Simulation summary

Within hybrid DFT (HSE06), orthorhombic platinum monogermanide is found to have an average volume per atom of 16.3 Å3/atom. As measured, PtGe (Pnma) has a volume of 16.14 Å³/atom (diffraction).
W2RuN [P-6m2] was studied in MS-PBEl, where its average volume per atom equals 12.5 Å3/atom.
LaYTa2O8 [P2] (+1.2% biaxial strain in the (001) plane) was studied in DFT (r2SCAN), where its average volume per atom equals 13.3 Å3/atom.
SrMoF6 [P312] was studied in AM05, where its average volume per atom equals 16.4 Å3/atom.
CaAgP [P63/mmc] was studied in revTPSS, where its average volume per atom equals 20.6 Å3/atom. When CaAgP (P-62m) is measured, the volume is 19.93 Å³/atom (diffraction).
Within hybrid DFT (HSE06), SnGe3S2Se2 [R3m] is found to have an average volume per atom of 23.4 Å3/atom.
CdHg2ZnS4 [R3m] was studied in PET-OMat-S (machine-learned potential), where its average volume per atom equals 25.0 Å3/atom.
Within DFT-PBEsol, HfZrIr2As2 [P-4m2] is found to have an average volume per atom of 18.8 Å3/atom.
Cu2GaBS4 [I-4] was studied in PET-OMAD-S (machine-learned potential), where its average volume per atom equals 15.9 Å3/atom.
Within PBEsol+D3(BJ), LiAuO2 [Cmcm] is found to have an average volume per atom of 11.8 Å3/atom.
Within HISS+SOC, HfNbC [R3m] is found to have an average volume per atom of 15.0 Å3/atom.
L12 TiCo3 [Pm-3m] was studied in MEAM (force field), where its average volume per atom equals 11.7 Å3/atom. In the lab, it shows a volume of 11.38 Å³/atom (diffraction).
wurtzite-kesterite CZSiS (+2.4% biaxial strain in the (100) plane) was studied in DFT-PBEsol, where its average volume per atom equals 18.0 Å3/atom. Experimentally, unstrained Cu2ZnSiS4 (Pmn21) has a volume of 18.26 Å³/atom (296 K, diffraction).
Within rVV10, molybdenum(IV) sulfide [P-6m2] is found to have an average volume per atom of 20.0 Å3/atom. In the lab, MoS2 (R3m) shows a volume of 17.61 Å³/atom (diffraction).
cobalt monosilicide [Pnma] was studied in DFT (r2SCAN), where its average volume per atom equals 11.3 Å3/atom.
Within HSE06+D3(BJ), WMo3SSe7 [P3m1] (at 3 GPa) is found to have an average volume per atom of 17.8 Å3/atom.